First-principles data

VPtTe4 (space group P2/m, #10) was studied in PBE+D3(BJ), where its lattice constant a equals 5.646 Å, its lattice constant b equals 3.834 Å, its lattice constant c equals 6.849 Å, its density equals 8.472 g/cm³, its mean distance to the nearest neighbour equals 2.694 Å and its β of the conventional cell equals 90.88 °.
wurtzite BP was studied in MACE-MPA-0 (machine-learned potential) (remark: without LO-TO splitting), where its top optical phonon equals 510 cm-1. In experiments on BP (zinc blende, F-43m), the highest zone-centre phonon is 794 cm⁻¹ (300 K, Raman scattering).
Within MACE-MPA-0 (machine-learned potential), TaNSe (space group P21/c) is found to have an energy of formation of -0.73 eV/atom.
Within GGA-PBE, MgSnSb2 (space group Ima2, #46) is found to have a volume of 27.6 Å³/atom.